Lu6Ge4O17 (P2/c): theory against experiment

Volume. Calculations give 13.69 Å³/atom with HSE06 and 13.56 Å³/atom with r²SCAN. In the lab it is 13.47 Å³/atom (diffraction).